Calculated properties

Within RPBE, ZrMoSi (Pnma) (remark: −2.18 eV on another face) is found to have a DFT-RPBE adsorption energy E_ads of N of -1.64 eV.
Within RPBE, Heusler Ni2TaGa(110) (remark: on (110), with the saddle 0.26 eV below the gas) is found to have a RPBE activation energy for NH3 dissociation from the gas phase of 0.00 eV.
Within r2SCAN, interstitial C in Zr3O (R32) is found to have an E_bind (single C interstitial) of 1.78 eV, a change in cell volume induced by one extra carbon atom of 3.2 Å^3 and a ΔM_tot of the cell on adding one C atom of 0.00 μ_B.
Within HSE06, ZrGe2O6 (C2/c) is found to have a computed smallest valence-to-conduction band separation at the same k-point of 6.00 eV.
Within r²SCAN+rVV10, MgRh3In3 (R-3m) is found to have a compression modulus of 138 GPa.
The (111) surface of PaTiTc2 (Fm-3m) was studied in r2SCAN, where its WF equals 3.81 eV.
Nb2NiAs(012) (P21/m) (no spin) was studied in r2SCAN, where its surface energy per unit area equals 1.81 J/m^2.
Within r2SCAN, L11 PtCu (R-3m) is found to have a ρ of 15.79 g/cm3, a ΔE vs. competing phases of -25 meV/atom, an E_coh of 4.96 eV per atom and a total DOS at the Fermi energy of 0.38 per eV per atom. As measured, PtCu (rhombohedral mineral, R-3m) has a density of 15.63 g/cm³ (calculated from X-ray cell).
Within r2SCAN, L21 Co2HfAl is found to have a net magnetic moment μ of 0.00 Bohr magnetons per atom. In the lab, it shows a saturation moment per atom of 0.205 μB.
Within r²SCANh, MAX-phase Ti2GaN is found to have a net magnetic moment μ of 0.00 Bohr magnetons per atom.
ScCoAl (Amm2) was studied in r2SCAN, where its computed band gap equals 0.00 eV.
Within r2SCAN, a Vac_S× center in K3SiS3 (C2/m) (S-rich) is found to have a defect formation energy of 3.42 eV.
Within r2SCAN, diamond-cubic Ge is found to have a shear modulus of 55 GPa and a Young's modulus (Y) of 132 GPa. When it is measured, the shear modulus is 52 GPa (300 K) and the Young's modulus is 130.3 GPa (cubic, 298 K).
A (100) slab of CuNb8Mo3O30(O2) (P1) was studied in r2SCAN, where its surface energy per unit area equals 0.33 J/m^2.
Pb11CdSn4Te16 (Cm) (no spin) was studied in HSEsol, where its ρ equals 7.87 g/cm3.
Within DD-RSH-CAM with spin-orbit coupling, zinc-blende Ge0.5Si0.5 is found to have a computed lowest direct band-to-band transition energy minus band gap in DD-RSH-CAM of 1.60 eV.
Cu16Cd8Sn7RuTe16S16(010) (Fmm2) was studied in r²SCAN+rVV10, where its surface energy per unit area equals 0.46 J/m^2.
Within RPBE, Cu2Ta4O11 (C2/c) (compare: mixture) is found to have a DFT-RPBE band gap energy E_g of 1.28 eV.
Within DD-r²SCANH with spin-orbit coupling, ScIn3S6 (R-3) is found to have a difference between the lowest direct and fundamental band gaps (E_dir − E_g) in DD-r2SCANH of 0.08 eV.
Mg7Pd2Ga2 (C2/m) was studied in r2SCAN, where its volume per atom equals 18.4 Å³ per atom.
Within r2SCAN, PtIn6Ga2O8 (Fm-3m) is found to have a ρ of 7.58 g/cm3, a ΔE vs. competing phases of -36 meV/atom and an E_coh of 4.52 eV per atom.
Ta on Mo's site in Cu2MoO4 (Fddd) was studied in the study of a defect in HSE06 (with r²SCAN's lattice and size correction), where its defect acceptor ionization energy E_A − E_V calculated with HSE06 equals 0.56 eV and its deepest defect energy level above the VBM or below the CBM, whichever is closer (DFT-HSE06) equals 0.56 eV.
CeSiO(10-14) (R-3m) was studied in r2SCAN, where its adsorption energy of intact NH3 (r²SCAN) equals -0.81 eV.
alpha-NiMoO4 was studied in r2SCAN, where its largest local moment equals 1.62 μ_B, its magnetization equals 0.00 T and its FM stabilisation energy against the most favourable competing order equals -1 meV per magnetic atom. In the lab, it shows an ordered moment of 1.45 μB (for Ni, 1.5 K, neutron powder diffraction).
Within r²SCAN+rVV10, Gd3TlO (Pm-3m) is found to have a computed band gap of 0.00 eV.
Within an optimally tuned hybrid (PBE-based), SrIn2O4 (Pnma) is found to have an optimally tuned short-range exact-exchange fraction of 23.6 % and a Wannier spread Ω of the orbital used for tuning of 1.24 Å².
Within r2SCAN, BaLu2O4(410) (Pnma) is found to have a surface energy per unit area of 1.22 J/m^2.
Within r2SCAN, Zr4Co2N (Fd-3m) is found to have an E_form of -0.72 eV per atom.
MgNi5As2 (P21/m) was studied in r2SCAN, where its volume per atom equals 12.9 Å³ per atom.
La4As3S (R-3m) was studied in r²SCAN+rVV10, where its volume per atom equals 28.4 Å³ per atom.
Within r²SCAN+U, angelellite (Fe4O3(AsO4)2) (P-1) is found to have a shear modulus of 66 GPa and a Young's modulus (Y) of 169 GPa.
The (100) surface of CsYZnTe3 (Cmcm) was studied in r²SCAN+rVV10 (remark: a learned potential puts a cut that couldn't be used 0.06 J/m² lower), where its ionisation energy I at the semilocal level equals 3.75 eV and its χ (semilocal DFT) equals 2.14 eV.